Simulation summary

Task: estimate the r2SCAN+rVV10 result for a neutral Se vacancy (V_{Se}) in MoRbS2Se2Ta (Pmm2).
Answer: change in net magnetic moment per vacancy 0.00 μ_B

Task: estimate the r²SCAN result for Ca2Sc3RuSn2 (P4/mmm) (remark: the magnetic order is undecided).
Answer: magnetic moment per atom 0.00 μB per atom

Q: What does r2SCAN, against HSE06's band edges give for interstitial H (H_{i}) in AgCu2S2TaTe2 (I-4m2)?
A: The donor transition level below the conduction band minimum is 1.20 eV, the acceptor charge transition level referenced to the VBM is 1.01 eV, the deepest defect transition level, from the nearer of the VBM and CBM is 1.01 eV and the ΔE_form(H_i, q = +1) at the VBM is 1.11 eV.

Q: What does r²SCAN give for LaLiO6TaY (Pc)?
A: The bulk modulus is 110 GPa.

Q: What does r²SCAN give for Hf5Pd8Ta (P4/mmm)?
A: The enthalpy of formation is -0.69 eV atom⁻¹.

Q: What does r²SCAN give for AsB5N4Zr8 (R-3m) (remark: the magnetic order is undecided)?
A: The max. atomic moment is 0.05 μ_B, the saturation magnetization is 0.01 T and the magnitude of the spin polarisation of the Fermi-level density of states is 3 %.

Q: What does r²SCAN give for KW3Si6N12 (P-62m)?
A: The magnetic moment per atom is 0.00 μB per atom.

Task: estimate the r²SCAN result for La8N16SrZr7 (P-1).
Answer: modulus of rigidity 107 GPa and Young's modulus 266 GPa

Q: What does HSE06 with spin-orbit coupling give for Ag2BaGeS4 (I-42m)?
A: The minimum direct gap minus fundamental gap from HSE06 with spin-orbit coupling is 0.44 eV and the HSE06 energy gap without minus with spin-orbit interaction is 0.00 eV.

Q: What does r²SCAN give for Al2TiW (I4/mmm)?
A: The RMS Fermi velocity v_F,rms is 5.12 10⁵ m/s, the plasma frequency ω_p along a is 3.97 eV, the b-axis plasma frequency is 3.97 eV and the Drude plasma frequency for E ∥ c is 5.82 eV.

Task: estimate the r²SCAN result for NaMn2Si2Te6 (P-31c).
Answer: volume 27.8 A^3/atom

Task: estimate the r²SCAN result for a (11-2)-oriented AlInLa2O6 surface (P2_1/c).
Answer: specific surface energy 1.20 J/m^2

Task: estimate the HSE06 result for Sn4Se3S (Pm).
Answer: computed band gap 0.99 eV
Experimentally, Sn4Se3S (alloy, Pnma) has a band gap of 0.94 eV (300 K).

Task: estimate the r²SCAN result for ZnV2O6 (Cmce).
Answer: modulus of rigidity 34 GPa and Young's modulus 83 GPa

Q: What does r²SCAN give for chalcopyrite-type CuN2P?
A: The density ρ is 5.33 g cm⁻³, the E_hull (compound itself excluded from the hull) is 11 meV/atom and the cohesive energy is 4.48 eV atom⁻¹.

Task: estimate the r2SCAN+rVV10 result for Ba2Gd2O5 (P4mm).
Answer: volume 18.6 A^3/atom

Task: estimate the r²SCAN result for Sr8O7(O2) (P4/mmm).
Answer: bulk modulus 90 GPa

Q: What does r2SCAN+U give for CuGeO3 (P21/c)?
A: The density ρ is 5.98 g cm⁻³ and the E_hull (compound itself excluded from the hull) is 61 meV/atom.
When CuGeO3 (Pmma) is measured, the density is 5.11 g/cm³.

Task: estimate the r2SCAN+rVV10 result for Ca4CdO5 (R-3m).
Answer: enthalpy of formation -2.89 eV atom⁻¹

Task: estimate the r²SCAN result for LiNbS8W3 (P6_3/mmc).
Answer: magnetic moment per atom 0.00 μB per atom

Q: What does r2SCAN+rVV10 give for BaCdMoO6Sr (P2_1)?
A: The electron effective mass for density of states calculations is 4.64 m₀, the hole DOS mass is 5.10 m₀, the smallest splitting between the lowest and next conduction bands near the conduction band minimum is 0.00 eV, the lightest principal electron mass is 2.54 m₀, the maximum directional electron effective mass is 3.47 m₀ and the splitting between the spin-up and spin-down conduction band minima is 0.00 eV.

Q: What does r²SCAN give for InSb8Si32 (R-3m)?
A: The modulus of rigidity is 22 GPa and the Young's modulus is 55 GPa.

Task: estimate the r²SCAN result for Hf18O48SbSn5 (P2).
Answer: volume 12.2 A^3/atom

Task: estimate the r²SCAN result for O7Po2Y2 (Fd-3m).
Answer: computed band gap 1.58 eV